DFT results

Task: estimate the r2SCAN+rVV10 result for Tb$_{7}$NiI$_{12}$ in R$\bar{3}$, rhombohedral.
Answer: mean atomic volume 35.8 Å3/atom

Task: estimate the DFT-r2SCAN result for CaNiGa$_{3}$ in I4mm, tetragonal.
Answer: intensity reflection coefficient at 450 nm 43 %, intensity reflection coefficient at 550 nm 60 %, intensity reflection coefficient at 633 nm 67 % and intensity reflection coefficient at 650 nm 68 %

Q: What does DFT-r2SCAN give for RhZn2 in Fddd?
A: The number of electrons in occupied 4d states per Rh atom is 8.8, the occupied Rh 4d band centre relative to E$_{F}$ is -2.05 eV, the number of electrons in occupied 3d states per Zn atom is 10 and the occupied Zn 3d band centre relative to E$_{F}$ is -7.16 eV.

Task: estimate the DFT-r2SCAN result for Mg4ScLa in #8.
Answer: net magnetization 0.022 T and spin polarization P at the Fermi energy 1 %

Q: What does DFT-r2SCAN give for cubic double perovskite Pb$_{2}$MgWO$_{6}$?
A: The calculated lowest direct bandgap including spin-orbit interaction is 2.84 eV.

Q: What does DFT-r2SCAN give for Sc$_{4}$Sb$_{3}$ in I$\bar{4}$3d, cubic?
A: The elastic tensor component C$_{11}$ is 139 GPa, the elastic tensor component C$_{12}$ is 44.6 GPa and the elastic tensor component C$_{44}$ is 35.8 GPa.

Q: What does r2SCAN+U give for Ca$_{2}$FeWO$_{6}$ in P$\bar{1}$, triclinic?
A: The Fe-site μ$_{spin}$ magnitude (incl. SOC) is 3.42 μB.

Q: What does DFT-HSE06 give for CuNbO$_{3}$ in Pnma, orthorhombic?
A: The calculated minimum direct energy gap is 1.47 eV and the calculated energy gap including spin-orbit interaction is 1.40 eV.
In experiments on CuNbO3 (C2/m), the smallest direct gap is 2.09 eV (powder, diffuse reflectance) and the band gap is 2.0 eV (approximate value).

Task: estimate the DFT-HSE06 result for V$_{4}$O$_{7}$F$_{5}$ in P1, triclinic.
Answer: calculated band gap 2.83 eV

Task: estimate the DFT-r2SCAN result for ZnAl in R-3m.
Answer: ρλ product along the least favorable axis 6.58 ×10⁻¹⁶ Ω m²

Task: estimate the DFT-r2SCAN result for CuCrZrSe$_{4}$ in Imma, orthorhombic.
Answer: number of electrons in occupied 3d states per Cu atom 9.7, Cu 3d-band center vs. VBM (occupied states) -2.04 eV, number of electrons in occupied 3d states per Cr atom 4.7, Cr 3d-band center vs. VBM (occupied states) -2.58 eV, number of electrons in occupied 4d states per Zr atom 2.6 and number of electrons in occupied 4p states per Se atom 4.7

Q: What does r2SCAN+rVV10 give for Sr$_{2}$BiTe in Cmcm, orthorhombic?
A: The Sr 4d contribution to N(E$_{F}$) in states per eV per Sr atom is 0.25, the Bi 6s contribution to N(E$_{F}$) in states per eV per Bi atom is 0.051, the Bi 6p contribution to N(E$_{F}$) in states per eV per Bi atom is 1.13, the Te 5s contribution to N(E$_{F}$) in states per eV per Te atom is 0.005 and the Te 5p contribution to N(E$_{F}$) in states per eV per Te atom is 0.058.

Task: estimate the r2SCAN+rVV10 result for H$_{5}$IO$_{6}$ in P2$_{1}$/c, monoclinic.
Answer: electric field gradient (EFG) V$_{zz}$ at iodine nuclei -12.6 ×10²¹ V/m², EFG asymmetry parameter η at the I site 0.36, absolute value of eQV_zz/h at the iodine nucleus 210 MHz and maximum iodine nuclear quadrupole resonance (NQR) frequency 61.5 MHz

Task: estimate the DFT-r2SCAN result for Fr2LuAgF6 in Fm-3m.
Answer: number of electrons in occupied 2p states per F atom 5.7 and F 2p-band center vs. VBM (occupied states) -3.31 eV

Q: What does r2SCAN+U give for Na$_{2}$CrH$_{2}$F$_{8}$ in C2/m, monoclinic?
A: The VBM offset between the two spin channels is 1.48 eV and the opposite-spin conduction band edge above the CBM is 1.47 eV.

Q: What does DFT-r2SCAN give for ScTa4Fe5 in P4/mmm?
A: The bulk modulus is 174 GPa.

Q: What does DFT-r2SCAN give for ZnGaON in P3m1, trigonal?
A: The modulus of rigidity is 65.9 GPa, the elastic modulus (E) is 173 GPa, the Poisson's coefficient ν is 0.32, the mass per unit volume is 5.86 g/cm3, the bulk modulus of elasticity is 156 GPa and the elastic anisotropy (universal index) is 0.09.

Task: estimate the DFT-r2SCAN result for Ca$_{3}$Mg$_{4}$Rh$_{4}$ in Immm, orthorhombic.
Answer: DOS(E$_{F}$) 0.42 per eV per atom

Task: estimate the DFT-r2SCAN result for Sc$_{2}$SnAs in Cmcm, orthorhombic.
Answer: imaginary part of the interband dielectric function at 3 eV 15 and imaginary part of the interband dielectric function at 5 eV 9.1

Task: estimate the r2SCAN+rVV10 result for Cs$_{2}$GeBr$_{2}$Cl$_{4}$ in I4/mmm, tetragonal.
Answer: elastic tensor component C$_{11}$ 28.3 GPa, elastic tensor component C$_{12}$ 7.3 GPa, elastic tensor component C$_{13}$ 12.0 GPa, elastic tensor component C$_{33}$ 20.2 GPa, elastic tensor component C$_{44}$ 11.3 GPa and elastic tensor component C$_{66}$ 6.8 GPa

Q: What does r2SCAN+rVV10 shifted to the HSE06 gap give for LiTlSn$_{2}$Br$_{6}$ in R3, rhombohedral?
A: The n$_{o}$(589 nm) is 2.42 and the n$_{c}$(589 nm) is 2.46.

Q: What does r2SCAN+rVV10 give for C20H8Br2O2 in P21/c?
A: The effective mass of electrons at an angle of 6° to the crystallographic a axis is 2.9 m0, the electron m* at 6° relative to the a–b plane normal is 3.4 m0 and the m$_{e}$* along b is 3.5 m0.

Task: estimate the r2SCAN+U result for KBe$_{2}$VF$_{8}$ in R$\bar{3}$, rhombohedral.
Answer: E(VB) − E(VB−1) in the spin channel of the valence-band maximum 0.00 eV and energy distance to the opposite-spin VBM 2.19 eV

Q: What does DFT-r2SCAN give for ZnIn$_{3}$ in Pnma, orthorhombic?
A: The enthalpy of formation is 0.04 eV per atom.

Q: What does r2SCAN shifted to the HSE06 gap give for RbNaTeF$_{6}$ in P312, trigonal?
A: The direct absorption onset at α = 1 μm⁻¹ is 5.39 eV, the calculated absorption onset relative to the band gap is 0.11 eV, the direct absorption onset at α = 10 μm⁻¹ is 5.55 eV, the 589 nm absorption coefficient due to k-conserving transitions is 0.00 per μm and the η$_{max}$ of an ideal 0.5 μm thick solar cell (direct transitions only) is 0.0 %.

Q: What does r2SCAN+rVV10 give for Tl$_{3}$PbIn$_{3}$I$_{8}$ in R$\bar{3}$m, rhombohedral?
A: The calculated band gap is 1.72 eV.

Task: estimate the DFT-r2SCAN result for Ag$_{5}$Au$_{3}$ in Cmmm, orthorhombic.
Answer: calculated energy gap including spin-orbit interaction 0.00 eV

Q: What does DFT-r2SCAN give for Ca$_{2}$Mg$_{3}$Cu$_{2}$Ga in Cm, monoclinic?
A: The intensity reflection coefficient at 450 nm is 64 %, the intensity reflection coefficient at 550 nm is 67 %, the intensity reflection coefficient at 633 nm is 70 % and the intensity reflection coefficient at 650 nm is 70 %.

Task: estimate the DFT-r2SCAN result for Ti2VSb in P42/mmc.
Answer: Ti 3d contribution to N(E$_{F}$) in states per eV per Ti atom 1.37, V 3d contribution to N(E$_{F}$) in states per eV per V atom 0.92, Sb 5s contribution to N(E$_{F}$) in states per eV per Sb atom 0.019 and Sb 5p contribution to N(E$_{F}$) in states per eV per Sb atom 0.12

Task: estimate the DFT-r2SCAN result for Sc$_{3}$ZrAl$_{8}$ in P3m1, trigonal.
Answer: real part of the dielectric function at 633 nm 1.5 and imaginary part of the dielectric constant at a wavelength of 633 nm 29

Task: estimate the DFT-HSE06 result for PuB$_{4}$O$_{8}$ in C2/c, monoclinic.
Answer: calculated minimum direct energy gap 3.02 eV

Q: What does r2SCAN+rVV10 give for TlAlI$_{4}$ in P2$_{1}$/c, monoclinic?
A: The average Bader charge of Tl is 0.64 e, the average Bader charge of Al is 2.19 e and the average Bader charge of I is -0.71 e.